Calculated properties

- rhodochrosite (MnCO3) in R-3c: SCAN largest atomic spin magnetic moment 4.566 μ_B [observed: ordered moment 5 μB (calcite, for Mn)]
- B1 ZnO: LAK atomic volume 10.1 A^3/atom [observed: ZnO (P63mc): volume 11.90 Å³/atom (298 K, diffraction)]
- Bi2Sb2P3Cl3 in Cm: PBEsol avg. 1NN shell distance (Cl site) 2.722 Å
- Ba4SnZr5O15 in Cmmm: PBE (remark: without LO-TO splitting) highest-frequency Γ mode without LO–TO splitting 751 cm⁻¹
- TaRh2CuAl8 in Cmmm: PW91 (remark: doubtful: it includes the strain energy of another functional's geometry) formation energy from the elements -0.32 eV atom⁻¹
- beta-Si3N4 in P63/m, +3.6% uniaxial strain along [1-100]: revPBE (remark: doubtful) conduction-band effective mass 0.71 m0 [observed: Si3N4 (amorphous): electron mass 0.5 m_e (film, approximate value)]
- LaBiFe2O6 in R32: MACE-MPA-0 (machine-learned potential) (remark: without LO-TO splitting) highest-frequency Γ mode without LO–TO splitting 479 cm⁻¹
- Cd4SSeTe2 in Pm: r2SCAN (remark: doubtful: it includes the strain energy of another functional's geometry) formation energy from the elements -0.51 eV atom⁻¹
- rock-salt TiN in Fm-3m: PET-OMat-S (machine-learned potential) atomic volume 9.6 A^3/atom [observed: volume 9.49 Å³/atom (diffraction)]
- Pb4SSeTe2 in P2/m, +1.8% [100]/[010] shear strain: LDA energy relative to the unstrained structure 1.010 meV per atom, τ 0.624 GPa
- VMoS5 in I4mm, pressurized to 2 GPa: PBE calculated bandgap energy 0.00 eV
- Sr2HfZrO6 in P4/mbm: PBE E − E(I4/m ordering) -0.017 meV per atom
- Co3Cu in I4/mmm, -1.6% biaxial strain in the (110) plane: PET-OMat-S (machine-learned potential) atomic volume 10.9 A^3/atom
- ilmenite-type ZnSiO3 in R-3: HSE06@PBE calculated bandgap energy 5.50 eV
- TiSn4S9Se in P3m1: LDA atomic volume 21.1 A^3/atom
- Sn2CO6 in C2: r2SCAN hole effective mass m_h* harmonically averaged over directions 3.247 m0
- BN, two-dimensional crystal, strained +2.4% along both in-plane axes: PBEsol energy relative to the unstrained structure 31.67 meV per atom, average in-plane stress (tensile positive) 7.745 N/m
- W2SeTe3 in P3m1: PBE (remark: doubtful: it includes the strain energy of another functional's geometry) formation energy from the elements -0.08 eV atom⁻¹
- Mo2SeTe3 in P3m1, +1.5% biaxial strain in the (0001) plane: PBE+D3(BJ) calculated minimum vertical band gap 0.792 eV
- BiSbSeTe2 in Pm, +1.5% shear strain between [010] and [100]: PBE+D3(BJ) energy relative to the unstrained structure 0.596 meV per atom, τ 0.417 GPa
- W3MoO12 in Pmm2, uniaxially strained by +2.4% along [010]: PBE0@PBE calculated bandgap energy 2.57 eV
- In2GaAlAs2P2 in Pmm2: LDA d_max from Al to its first coordination shell 2.445 Å
- YAlBN3 in P3m1, constrained to the InAlBN3 lattice: r2SCAN avg. NN distance r_NN 1.755 Å, mean bond length between the Y site and its 4 nearest neighbours 2.121 Å
- SrBaRu2O6 in P4/mmm: PBE calculated bandgap energy 0.00 eV